## Mg3S2Se [#156]
PW91 results
volume: 24.2 Å3/atom

## CsCl-type AlRu
SevenNet-0 (machine-learned potential) results
volume: 13.6 Å3/atom
measured: volume 13.39 Å³/atom (diffraction)

## kyanite (Al2SiO5) [#2]
r2SCAN results
volume: 9.2 Å3/atom
measured: volume 9.17 Å³/atom (diffraction)

## V3PtB3 [#63]
PBE results
volume: 10.3 Å3/atom

## Sn2GeSiO8 [Pmmm]
PBEsol results
volume: 10.5 Å3/atom

## SnZnO2 [#6]
PBE+D3(BJ) results
volume: 14.9 Å3/atom

## Zr3VC4 [#221], under biaxial strain of +1% in the (110) plane
PBEsol results
volume: 12.0 Å3/atom

## ordered CuIn0.5Ga0.5Se2 [#82], under biaxial strain of +0.75% in the (110) plane
PBE results
volume: 24.3 Å3/atom